Simulation summary

We ran r2SCAN on ReNi7 (P-6m2) and found that its DOS within ~0.2 eV of EF is 1.348 states/eV per atom. When AgAsCuO3 (Pc) is calculated with HSE06 (remark: doubtful), the hole effective mass mh* harmonically averaged over directions is 2.546 m₀. In experiments on unstrained CrB2 (P6/mmm), the band gap is 0 eV (a metal, no gap). When AlB2-type chromium diboride (under biaxial strain of -1% in the (0001) plane) is calculated with PBEsol+DMFT, the theoretical band gap Eg is 0.0 eV. When Cs6F2O8STe (F-43m) (+3% biaxial strain in (111), no Poisson relaxation) is calculated with PBEsol, the electron band mass is 0.90 m₀.